| Crystal | Space group | Method | Volume [Å3/atom] | measured |
|---|---|---|---|---|
| CsCl-type LuHg | Pm-3m | r2SCAN | 23.8 | volume 23.46 Å³/atom (diffraction) |